Task: estimate the PBEsol result for Al3Ni4Nb2Ge3 (space group I4/mmm, No. 139) (external pressure of 5 GPa).
Answer: volume 12.9 Å³/atom

Task: estimate the PBEsol result for Bi2Ba4O (space group I4/mmm, No. 139).
Answer: formation energy -1.50 eV/atom

Task: estimate the PBEsol result for Na2InRhCl6 (space group R3) (on the lattice of Na2LiRhCl6).
Answer: magnetic moment 0.20 μB/atom

Q: What does HSE06+BSE give for ThNF (space group R-3m) (+2.25% biaxial strain in the (0001) plane) (remark: doubtful)?
A: The binding energy of the lowest direct exciton is 0.535 eV and the refractive index at 589 nm with excitons is 2.343.

Task: estimate the WC result for Sn2CdPb2S5 (space group R-3m, No. 166) (biaxially strained by +0.75% in the (0001) plane).
Answer: calculated smallest direct gap 0.192 eV

Q: What does PET-MAD-S 1.6 (machine-learned potential) give for ordered BeZnS1.25Se0.75 (space group P3m1, No. 156)?
A: The bulk modulus is 77 GPa.

Task: estimate the r2SCAN result for stannite ZnCu2GeTe4 (uniaxially strained by +0.75% along [100]) (remark: without LO-TO splitting).
Answer: highest zone-center phonon 222 cm-1

Q: What does LMBJ give for LiRbS (space group P-6m2, No. 187)?
A: The calculated band gap is 4.77 eV.

Q: What does r2SCAN give for ZrTaCN (space group Pmm2, No. 25)?
A: The electron-phonon coupling constant λ is 0.400 and the electrons' mean free path at 300 K is 8.473 nm.

Task: estimate the optB86b-vdW result for SnGeAs2 (space group I-42d).
Answer: density of states within about 0.2 eV of the Fermi level 0.291 states/eV per atom

Task: estimate the r2SCAN+rVV10 result for TiMoSe4 (space group P-6m2, No. 187) (remark: doubtful; without LO-TO splitting).
Answer: highest zone-center phonon 339 cm-1

Q: What does LDA give for IrO2 (space group P42/mnm) (+2% uniaxial strain along [110])?
A: The volume is 10.6 Å³/atom.
In experiments on unstrained IrO2 (P42/mnm), the volume is 10.68 Å³/atom (diffraction).

Q: What does PET-MAD-S 1.6 (machine-learned potential) give for GeSi3 (space group P2/m)?
A: The volume is 20.8 Å³/atom.

Task: estimate the PBEsol result for ScS (space group P63/mmc, No. 194).
Answer: elastic constant C13 84.14 GPa, elastic constant C33 203.0 GPa, elastic constant C44 93.92 GPa, Poisson's ratio (Hill average) 0.241, longitudinal speed of sound in a polycrystal 7.365 km/s and transverse speed of sound in a polycrystal 4.303 km/s

Q: What does PBEsol give for Zn2MgO3 (space group I4/mmm, No. 139) (external pressure of 4.5 GPa)?
A: The lowest optical phonon at the zone centre (negative if imaginary) is 126.4 cm⁻¹, the mean lattice thermal conductivity at 300 K is 16.32 W/(m K), the lattice thermal conductivity across the c axis at 300 K is 17.75 W/(m K) and the mean lattice thermal conductivity at 300 K with a single isotope of each element is 16.61 W/(m K).

Q: What does HISS give for ordered Mg0.2Hg0.8Se0.4Te0.6 (space group I-4m2, No. 119)?
A: The calculated smallest direct gap is 0.721 eV and the hole mass (harmonic mean over directions) is 0.155 m_e.

Q: What does PBEsol give for SnZrBa4O8 (space group Cmmm, No. 65)?
A: The mean lattice thermal conductivity at 300 K is 3.415 W/(m K) and the mean lattice thermal conductivity at 300 K with a single isotope of each element is 3.426 W/(m K).

Task: estimate the PBEsol result for NbBiO4 (space group C2/c, No. 15) (biaxially strained by -2% in the (001) plane).
Answer: volume 12.7 Å³/atom
Experiment gives unstrained NbBiO4 (P-1) a volume of 13.55 Å³/atom (diffraction).

Q: What does Stillinger-Weber (force field) give for Hg3SeTe2 (space group I-4m2, No. 119) (uniaxially strained by -1.5% along [100])?
A: The lowest optical phonon at the zone centre (negative if imaginary) is 44.94 cm⁻¹.

Q: What does AM05 give for NiMo (space group P4/nmm, No. 129) (in the TaNi lattice)?
A: The density of states within about 0.2 eV of the Fermi level is 1.454 states/eV per atom and the mean Fermi velocity is 2.028 10⁵ m/s.

Task: estimate the LDA result for ordered In0.2Al0.8Sb0.6As0.4 (space group I-4m2, No. 119).
Answer: elastic constant C13 45.91 GPa, elastic constant C33 86.81 GPa, elastic constant C44 39.85 GPa, Poisson's ratio (Hill average) 0.279, Vickers hardness (empirical estimate) 4.691 GPa and longitudinal speed of sound in a polycrystal 4.742 km/s

Q: What does GFN1-xTB (tight binding) give for TiRu7 (space group Fm-3m)?
A: The shear modulus (Hill average) is 131.6 GPa, the Young's modulus (Hill average) is 321.9 GPa, the elastic constant C11 is 308.6 GPa, the elastic constant C12 is 136.5 GPa, the elastic constant C44 is 174.9 GPa and the Poisson's ratio (Hill average) is 0.223.

Task: estimate the r2SCAN result for GaNiIr2 (space group P4/mmm, No. 123).
Answer: elastic constant C13 237.5 GPa, elastic constant C33 351.1 GPa, elastic constant C44 173.4 GPa, Poisson's ratio (Hill average) 0.339, longitudinal speed of sound in a polycrystal 4.984 km/s and transverse speed of sound in a polycrystal 2.459 km/s

Q: What does PBEsol give for Pt2Ir3Gd (space group Cmmm, No. 65)?
A: The lattice constant a is 5.247 Å, the lattice constant b is 9.085 Å, the lattice constant c is 4.344 Å, the density is 18.03 g/cm³, the mean distance to the nearest neighbour is 2.699 Å and the mean distance from Ir to its 8 nearest neighbours is 2.636 Å.